zinc-blende GaAs (F-43m), (110) surface, 8.0 Å film | revTPSS | calculated minimum direct band gap: 1.410 eV [experimental value: bulk GaAs (F-43m): band gap = 1.4 eV (300 K)]
HfSnGeSiO8 (P-1) | RPBE | mean atomic volume: 11 A^3/atom
Nb3AsP2 (Imm2), (010) surface, 10.1 Å film | PBE | electron work function: 4.6 eV
LiTi3S6 (P-3m1), Zr atom occupying a Ti lattice site (site 2 of 2), 1 in 9 | MACE-MPA-0 (machine-learned potential) (remark: doubtful: it includes the strain energy of another functional's geometry) | energy of substitution: -0.5 eV
Ta6C5Si, film with its surfaces parallel to the (100) planes, about 10 Å thick ({110} on the underlying cubic axes), with Mo for the outermost Ta | PBE | avg. NN distance rNN: 2.142 Å | separation of the outermost nuclei along the surface normal: 7.943 Å | minimum distance d_min from a substitution site to any atom in the rest of the slab: 2.026 Å
1T-SnSe2 (P-3m1), 2D form, 2 layers | PBEsol+D3 | VBM depth below vacuum: 6.0 eV
ordered SrAl0.25Ga0.75SiH (P3m1) | PET-OMat-S (machine-learned potential) | elastic constant C44: 42.55 GPa | maximum phonon frequency at Γ (simulation cell): 1240 cm⁻¹ | mixing enthalpy with respect to P3m1 SrAlSiH and P3m1 SrGaSiH: 1.226 meV per atom | VRH Poisson's ratio: 0.175 | longitudinal sound velocity vl (polycrystalline): 5.296 km/s | transverse sound velocity vt of the polycrystalline aggregate: 3.325 km/s
FePt, film with its surfaces parallel to the (110) planes, about 8 Å thick, with Ni for the outermost Fe | WC | average DOS within approximately ±0.2 eV of the Fermi level: 0.865 states/eV per atom | spin polarization near the Fermi level: -24.03 % | largest atomic spin magnetic moment: 3.056 μ_B
ordered HgS0.5Se0.5 (Cm), (010) surface, 4.3 Å film | PBEsol | conduction band minimum below the vacuum level: 4.1 eV
InS (P-6m2), neutral In vacancy (site 1 of 2), under +3% of biaxial strain in the (0001) plane, 32-atom cell, In-rich | PBE+D3(BJ) | formation energy: 3.1 eV
Pt2NiCuAl5 (P3m1), (11-20) surface, 8.1 Å film | r2SCAN | electron work function: 4.6 eV
CrAs (Pnma), (010) surface, 7.2 Å film | PBE | net spin moment: 1.4 μ_B/atom
zircon-type BTaO4 | PBEsol | cell parameter a: 6.219 Å | length of lattice vector c: 5.480 Å | density ρ: 8.016 g/cc | avg. NN distance rNN: 1.565 Å | minimum distance between any two atoms: 1.470 Å [experimental value: a = 6.213, c = 5.486 Å (diffraction), density = 7.86 g/cm³ (behierite)]
ordered Hf0.25Ti0.75O2 (P3m1) | PBE | E_form: -3.1 eV/atom
ZrSn3GeC3 (R3m) | PBE | E_form: 0.6 eV/atom
calcite-type GaBO3 (R-3c), neutral O vacancy, 40-atom cell | PBEsol | mean outward relaxation of the nearest neighbours around the defect: -0.107 Å | max. displacement of host atoms: 0.426 Å
ordered Mg0.25Zn0.75O (Cm) | PBE | calculated width of the largest electronic gap close to EF: 1.227 eV | calculated E_LUMO − E_HOMO: 1.227 eV [experimental value: Mg0.25Zn0.75O (alloy, wurtzite, P63mc): band gap = 3.8 eV (film, 300 K, optical absorption)]
In5GaP6 (P31m) | PBE | mean atomic volume: 25 A^3/atom
MoReSe3S, 2D form | PBE | calculated bandgap: 0.0 eV
GeSi6 (Cm), As atom occupying a Ge lattice site (site 2 of 2), 1 in 6 | PBEsol (remark: doubtful: it includes the strain energy of another functional's geometry) | energy of substitution: 0.6 eV
Ti3AgS3 (P6_3/mmc), (0001) surface, 8.9 Å film | LDA | surface energy σ: 0.9 J m-2
bcc Fe (Im-3m), (111) surface, 9.8 Å film | LDA (remark: doubtful: it includes the strain energy of another functional's geometry) | surface energy σ: 3.7 J m-2 [experimental value: Fe (bcc, Im-3m): mean surface energy = 2.1 J/m²]
Pd6NiPtGe4Si4 (Cm) | PBE | average DOS within approximately ±0.4 eV of the Fermi level: 0.274 states/eV per atom
PtPdGeSi (Pmn2_1), (100) surface, 3.6 Å film | PBEsol | average DOS within approximately ±0.2 eV of the Fermi level: 0.583 states/eV per atom